Computed values

[DFT (PBEsol)] chromium(III) sulfate (space group R-3): volume = 12.4 Å^3/atom; vs measured: volume = 12.30 Å³/atom (diffraction)
[HSEsol] 1:2 ordered perovskite barium magnesium niobate: volume = 13.3 Å^3/atom; vs measured: volume = 13.65 Å³/atom (diffraction)
[MS2] neodymium ditelluride (space group P4/nmm): volume = 29.9 Å^3/atom; vs measured: volume = 29.30 Å³/atom (diffraction)
[DFT (PBEsol)] PrB6 (space group Pm-3m): volume = 10.0 Å^3/atom; vs measured: volume = 10.00 Å³/atom (diffraction)
[r²SCAN0] triniobium octabromide (space group R-3m): volume = 27.0 Å^3/atom; vs measured: volume = 25.64 Å³/atom (diffraction)
[revTPSS] HoPt2 (space group Fd-3m): volume = 18.1 Å^3/atom; vs measured: volume = 18.19 Å³/atom (diffraction)
[DFT-LDA] CePt (space group Cmcm): volume = 22.0 Å^3/atom; vs measured: volume = 23.78 Å³/atom (diffraction)
[r2SCAN meta-GGA] potassium metavanadate (space group Pbcm): volume = 15.7 Å^3/atom; vs measured: volume = 15.87 Å³/atom (diffraction)
[DFT (PBEsol)] C15 LaRh₂ (space group Fd-3m): volume = 18.1 Å^3/atom; vs measured: volume = 18.63 Å³/atom (diffraction)
[revPBE+D3] LuCd₄O(BO₃)₃ (space group Cm): volume = 12.0 Å^3/atom; vs measured: volume = 11.77 Å³/atom (293 K, diffraction)
[DFT (PBEsol)] CoGa₃ (space group P4₂/mnm): volume = 15.1 Å^3/atom; vs measured: volume = 15.64 Å³/atom (diffraction)
[DFT (PBE)] EuGa₂Se₄ (space group Fddd): volume = 27.0 Å^3/atom; vs measured: volume = 26.18 Å³/atom (diffraction)